Computed values

- cubic Mg4SeO3 (#221): PET-OMAD-S (machine-learned potential) average volume per atom 12.6 Å³ per atom
- tetragonal BaMg2In2 intermetallic (#139): PBEsol average volume per atom 29.0 Å³ per atom
- LaS2 (C2/m): LDA average volume per atom 24.3 Å³ per atom; vs measured: LaS2 (Pnma): volume 22.93 Å³/atom (diffraction)
- AlPO2S2 (P1): HSE06 average volume per atom 19.6 Å³ per atom